ordered Al0.25Ga0.75N (Cm, monoclinic) by LDA → harmonic mean of the directional hole effective masses 0.523 m_0
Bi2O2Te (I4/mmm), neutral Bi-on-Te antisite, 25-atom cell by LDA → mean radial displacement of the defect's first coordination shell (positive outward) -0.006 angstrom, largest host-atom relaxation distance 0.022 angstrom
ordered Ge0.625Si0.375 (P3m1, trigonal), gallium substitutional on germanium (Ga_Ge) (site 2 of 5), 20% Ga-doped by PBEsol → cell length a 3.904 angstrom, unit cell dimension c 13.14 angstrom, ⟨dNN⟩ (dopant site, 4-fold coordination) 2.455 angstrom, atomic volume change ΔΩ/Ω0 0.226 %
1T-hafnium disulphide, two-dimensional (2D) nanosheet, layer number N = 1 by PBE0@PBE → E_vac − E_VBM 7.24 eV
Sb2SSeTe (R3m), sheet, 2 layers by r²SCAN+D3(BJ) (remark: doubtful) → electron affinity χ 4.44 eV
PdNiGeSi(010) (P21/m, monoclinic), film 3.4 angstroms in thickness by PBE (remark: doubtful: it includes the strain energy of another functional's geometry) → surface formation energy 1.09 J/m²
MoRu intermetallic (P-6m2, hexagonal) by PET-OMat-S (machine-learned potential) → volume per atom 14.7 A^3/atom
ordered TiSi0.5Ge0.5(100) (Pmn21, orthorhombic), film 5.5 angstroms in thickness by PBEsol → density of states within about 0.2 eV of the Fermi energy 0.623 states/eV per atom
SnSi5 (P3m1), (11-20) surface, 6.0 Å film, hydrogen-capped by r²SCAN → calculated minimum direct band gap 1.697 eV
RhCo intermetallic (P-6m2, hexagonal) by vdW-DF-cx → density of states within about 0.2 eV of the Fermi energy 1.358 states/eV per atom, average Fermi velocity 3.171 10⁵ m/s, spin polarization near EF 5.04 %, maximum local spin moment 1.710 μB
β-MgCl2 (P-3m1) by PET-OMAD-S+D3(BJ) (machine-learned potential) → elastic stiffness constant C44 11.45 GPa, Poisson's ratio νH in the Hill approximation 0.254
ordered Sn0.5Si0.5O2(010) (Cmmm, orthorhombic), film 9.7 angstroms in thickness by HSE06@PBE → calculated band gap Eg 3.06 eV
Heusler Co2MnGa(110), film 6.0 angstroms in thickness by PBEsol → density of states within about 0.2 eV of the Fermi energy 0.948 states/eV per atom, spin polarization near EF 4.57 %, maximum local spin moment 3.205 μB
Al2GeSiO7(010) (Cm, monoclinic), film 7.8 angstroms in thickness by PBEsol → surface formation energy 1.66 J/m²
orthorhombic barium titanium oxide by PBE → volume per atom 13.6 A^3/atom [experiment: volume = 12.87 Å³/atom (diffraction)]
TiNbRu2 (Fm-3m), (110) surface, 4.4 Å film by optB88-vdW → vacuum work function 4.13 eV
ordered In0.2Ga0.8P0.4As0.6 (R3m, rhombohedral), lead substitutional on indium (Pb_In), on 1 of 4 sublattice sites by PET-OMat-S+D3(BJ) (machine-learned potential) → energy of substitution 1.06 eV
Co2ZrSi2 (cobalt zirconium silicide) (Fmmm, orthorhombic), neutral silicon vacancy (V_Si), -1% biaxial strain in the (110) plane of the ordered structure, 25-atom supercell, referenced to the pure elements by PBE → formation enthalpy 3.37 eV
I-copper tungsten sulfide, two-dimensional (2D) nanosheet, thickness of 2 layers by LDA → cleaving energy 0.33 J/m²
normal spinel dizinc stannate by rigid-ion Morse (force field) → incompressibility 159 GPa [experiment: bulk modulus = 150 GPa (inverse cubic spinel, 300 K, high-pressure synchrotron powder XRD)]
pyrochlore cadmium pyrotantalate, neutral oxygen vacancy (V_O) (4-fold site), 44-atom supercell, referenced to the pure elements by PBE → formation enthalpy 3.52 eV
fluorite-type cobalt disilicide(111) (Fm-3m, cubic), film 15.3 angstroms in thickness by LDA → density of states within about 0.2 eV of the Fermi energy 0.450 states/eV per atom
Si2CGe (P3m1), Ga substituting for Si (next to 1 Ge and 3 Si), 12.5% Ga by PBE+D3 → density of states within about 0.4 eV of the Fermi energy 0.165 states/eV per atom
Ge15P (R-3m), close pair by GFN1-xTB (tight binding) → density of states within about 0.4 eV of the Fermi energy 0.066 states/eV per atom, pair interaction energy (negative = attractive) -0.864 eV
CaC2-type strontium dicarbide, lanthanum substitutional on strontium (La_Sr), on 1 of 8 sublattice sites by r²SCAN (remark: doubtful: the moment doesn't fit the electron count, so bands are partly filled on this k-mesh) → total magnetization of the cell 0.554 μB, maximum local spin moment 0.034 μB
ordered Cd0.5Hg0.5S0.5Se0.5 (P3m1, trigonal), neutral lithium interstitial (Li_i), 36-atom supercell, referenced to the pure elements by PBE → formation enthalpy -0.97 eV
HfZrN (hafnium zirconium nitride) (Pmn21, orthorhombic), niobium substitutional on zirconium (Nb_Zr), on 1 of 8 sublattice sites by r²SCAN+SOC → density of states within about 0.4 eV of the Fermi energy 0.400 states/eV per atom
wolframite-type manganese(II) molybdate, chromium substitutional on molybdenum (Cr_Mo), on 1 of 4 sublattice sites by PBEsol+U → total magnetization of the cell 1.995 μB, maximum local spin moment 3.440 μB
FeCo3 intermetallic, (001)-oriented film, film thickness ~8 Å, {111}-oriented with respect to the parent cubic axes, Mn in place of the outermost Fe by vdW-DF-cx → net spin moment 1.82 μB per atom
praseodymium oxyselenide (Pr2O2Se) (P-3m1, trigonal) by HSEsol → net spin moment 0.80 μB per atom
gallium(II) selenide (GaSe), neutral gallium antisite on the selenium site (Ga_Se) in a sheet, simulation box of 36 atoms by PBEsol → maximum local spin moment 0.128 μB
ordered AlTe0.5Se0.5, tin substitutional on aluminum (Sn_Al) (next to 1 Al and 3 Te) in a sheet, on 1 of 18 sublattice sites by revPBE+D3 (remark: doubtful) → vacuum work function 3.58 eV